DFT results

| Formula | Symmetry | System | Method | Calculated energy gap [eV] | expt. |
|---|---|---|---|---|---|
| Ga₃AlO₆ | No. 148 | - | HSE | 5.31 | Al0.5Ga1.5O3 (alloy, monoclinic beta, C2/m): band gap = 5.15 eV (film, XPS energy loss onset) |
| Ni₂O(SO₄) | No. 12 | - | r²SCAN | 1.44 | - |
| CdTe (cadmium telluride) | No. 160 | - | HSE06+D3 | 1.70 | CdTe (sphalerite, F-43m): band gap = 1.5 eV (at Γ) |
| 2H-SnS2 | P-3m1 | - | HSE | 2.16 | band gap = 2.1 eV (berndtite) |
| ScGaO3 | P63/mmc | - | HSE | 4.70 | - |
| LiVCl₆ | No. 148 | - | HSE | 1.63 | - |
| CuSbTe₂ (copper antimony ditelluride) | No. 156 | - | HSE | 0.82 | - |
| HgAsP | No. 160 | - | DD-RSH-CAM with spin-orbit coupling | 0.75 | - |
| YTcB₂ | No. 62 | - | HSE | 0.00 | - |
| Co₂(TeO₃)Cl₂ | No. 11 | - | r2SCAN+U+rVV10 | 3.07 | - |
| AgScTeSe | P3m1 | - | HSE | 0.93 | - |
| alpha-sodium aluminate | - | - | HSE | 6.86 | - |
| Cr₄TiMoN₆ | No. 59 | - | HSE | 0.00 | - |
| Ca₃Fe₂O₇ | No. 36 | - | HSE | 0.00 | - |
| Zr(SeO₃)₂ (zirconium selenite) | No. 148 | - | DD-RSH-CAM with spin-orbit coupling | 6.73 | - |
| AlSi3C3N | R3m | start: r²SCAN | GW (G0W0 from r2SCAN) | 2.65 | - |
| Ca5Zn4V6O24 | I4122 | - | r2SCAN+U | 3.31 | - |
| GaSiO₃ | No. 162 | - | HSE | 5.44 | - |
| K6(O2)Br4 | R-3c | - | HSE | 2.39 | - |
| BaLa₂GeSe₂ | No. 164 | - | HSE | 0.17 | - |
| TlLaSiO4 | P212121 | - | r²SCAN | 3.95 | - |
| YMgSi | No. 194 | - | r²SCAN | 0.00 | - |
| CuAlAs₂ | No. 113 | - | r2SCANh | 1.02 | - |
| Nb4C3N | Pm-3m | - | r²SCAN | 0.00 | - |